With DFT-PBEsol, we obtain for ScSi2TaO8 in I-4m2 (-0.75% biaxial strain in the (110) plane) a strain perpendicular to the (110) plane of 0.829 %.

With DFT-r2SCAN, we obtain for Na2Mg3P2S in P4/mmm a calculated E_g of 0.00 eV.

With DFT-PBEsol, we obtain for Ba2ZrTiO6 in P4/mmm (+0.5% biaxial strain in the (100) plane) (remark: doubtful) a hole conductivity effective mass (directional harmonic mean) of 1.163 m₀.

With DFT-PBEsol, we obtain for SiC (carborundum) in Imm2 (-1.5% biaxial strain in the (001) plane) (remark: doubtful: the gap is so narrow that the bands may be crossed or inverted) a calculated minimum direct energy gap of 0.863 eV. Experiment gives unstrained SiC (3C, F-43m) a smallest direct gap of 6.0 eV (298 K).

With DFT-PBE, we obtain for ordered Co2Ge0.5Si0.5 in P-6m2 a density of electronic states g(E) within roughly 0.2 eV on either side of the Fermi level of 1.022 states/eV per atom.

With DFT-PBEsol, we obtain for Ge5SnSiC5 in Pm (+1% uniaxial strain along [010]) a mean atomic volume of 14.0 Å³/atom.

Calculations on NbTaO5 in Cmmm with r2SCAN+rVV10 yield a mean atomic volume of 18.7 Å³/atom.

With GW (G0W0@PBE), we obtain for α-dilithium oxide a calculated E_g of 7.29 eV. Experimentally, it has a band gap of 8.0 eV.